First-principles data

r2SCAN+SOC gives Hf₂Zr₂CN [Cmmm, No. 65] an average volume per atom of 16.2 Å³ per atom.
DFT-HSE06 predicts that Hg₂GeTe₄ [I4̄, No. 82] (sheared by +1.12% between the [001] and [100] axes) (remark: without LO-TO splitting) has a highest phonon wavenumber at q = 0 (without LO–TO splitting) of 238 cm⁻¹.
rev-vdW-DF2 predicts that CaRuCdH₆ [Cm, No. 8] has an average volume per atom of 9.5 Å³ per atom.
DFT-HSE06 predicts that Gd₂Ni₂Sn [Immm, No. 71] has an average DOS within approximately ±0.2 eV of the Fermi level of 0.473 states/eV per atom, an electron spin polarization in an energy window around EF of 52.67 % and a highest spin magnetic moment among all atomic sites of 7.181 μ_B.
evGW0@r2SCAN gives PbHfO3 [Cm] a calculated band gap Eg of 3.48 eV. Experimentally, PbHfO3 (perovskite, Pbam) has a band gap of 3.4 eV (optical measurement).
rVV10 gives Au₄H₄SeS₃ [Cm, No. 8] a lowest zone-center optical phonon frequency (negative if imaginary) of 35.32 cm⁻¹.
DFT-r2SCAN gives Sc₂RhPd [Fm3̄m, No. 225] a lowest zone-center optical phonon frequency (negative if imaginary) of 110.3 cm⁻¹, an electron-phonon coupling constant λ of 0.212 and a conduction-electron mean free path at 300 K of 14.47 nm.
r2SCAN+D3(BJ) gives ordered GeS₀.₅Te₁.₅ [Cm, No. 8] ((001) in-plane biaxial strain of +1.6%) (remark: doubtful: a label or description may not fit the structure that was computed) an average volume per atom of 34.7 Å³ per atom.
DFT-HSE06 gives Ba6MgZnO8 [R32] a formation energy per atom of -2.40 eV atom⁻¹.
HSE06+D3(BJ) predicts that In3GaSe2S2 [R3m] (+3% uniaxial strain along [11-20]) has a lowest zone-center optical phonon frequency (negative if imaginary) of 22.01 cm⁻¹.
DFT-HSE06 predicts that Mg₆Pd₂Ga [P3̄m1, No. 164] has an average DOS within approximately ±0.2 eV of the Fermi level of 0.247 states/eV per atom.
DFT-r2SCAN gives Be₂ZnHgS₄ [P4̄2m, No. 111] (remark: without LO-TO splitting) a highest phonon wavenumber at q = 0 (without LO–TO splitting) of 536 cm⁻¹.
OFR2 gives ordered Sr₀.₅Ca₁.₅Li [P4mm, No. 99] an average DOS within approximately ±0.2 eV of the Fermi level of 1.022 states/eV per atom.
DFT-PBEsol gives LiYPdGe [F4̄3m, No. 216] a bulk modulus K of 97 GPa.
DFT-r2SCAN gives ordered In₀.₅Ga₀.₅N [R3m, No. 160] a formation energy per atom of -0.28 eV atom⁻¹.
DFT-r2SCAN predicts that CaO [Pm-3m] has a mass density of 3.773 g cm⁻³, a mean nearest-neighbor separation of 2.521 Å, a unit-cell edge length a of 2.912 Å and a shortest interatomic distance involving Ca of 2.521 Å. Measurements on CaO (lime, cubic, Fm-3m) find a density of 3.32 g/cm³.
DFT-HSE06 predicts that Ba₂Rh₄Ga₂AsP [Amm2, No. 38] has a bulk modulus K of 70 GPa.
DSH predicts that Cu₂Al₂S₃Te [C2, No. 5] ((100) in-plane biaxial strain of +2.25%) has a calculated minimum direct energy gap of 2.854 eV.
DFT-r2SCAN predicts that AuGaTe₂ [I4̄2d, No. 122] has a mass density of 7.203 g cm⁻³, a mean nearest-neighbor separation of 2.676 Å, a unit-cell edge length a of 6.261 Å, a lattice constant c of 12.28 Å and a mean distance between the gold site and the 4 closest atoms of 2.731 Å.
DFT-r2SCAN gives zinc-blende CdS [F4̄3m, No. 216] an average volume per atom of 25.5 Å³ per atom. Experimentally, it has a volume of 24.81 Å³/atom (diffraction).
PET-OMat-S (machine-learned potential) predicts that Pt₅SnSb [P4/mmm, No. 123] has a stiffness matrix element C44 of 46.77 GPa, a Poisson's ratio from the Hill-averaged bulk and shear moduli of 0.365, a polycrystalline longitudinal sound velocity of 3.860 km s⁻¹, a vt (polycrystal) of 1.778 km s⁻¹ and a θD from elastic constants of 227.5 K.
DFT-HSE06 predicts that GeSi₂ [P3̄m1, No. 164] ((0001) in-plane biaxial strain of -1.5%) has a calculated minimum direct energy gap of 2.166 eV.
revTPSS gives PdNiInSn [F-43m] an average DOS within approximately ±0.2 eV of the Fermi level of 0.308 states/eV per atom and an average electron speed at the Fermi level of 8.587 10⁵ m/s.
DFT (LDA) predicts that CaAu₂Se₂ [P3̄m1, No. 164] (with the lattice vectors of CaAg₂Se₂) (remark: without LO-TO splitting) has a highest phonon wavenumber at q = 0 (without LO–TO splitting) of 180 cm⁻¹.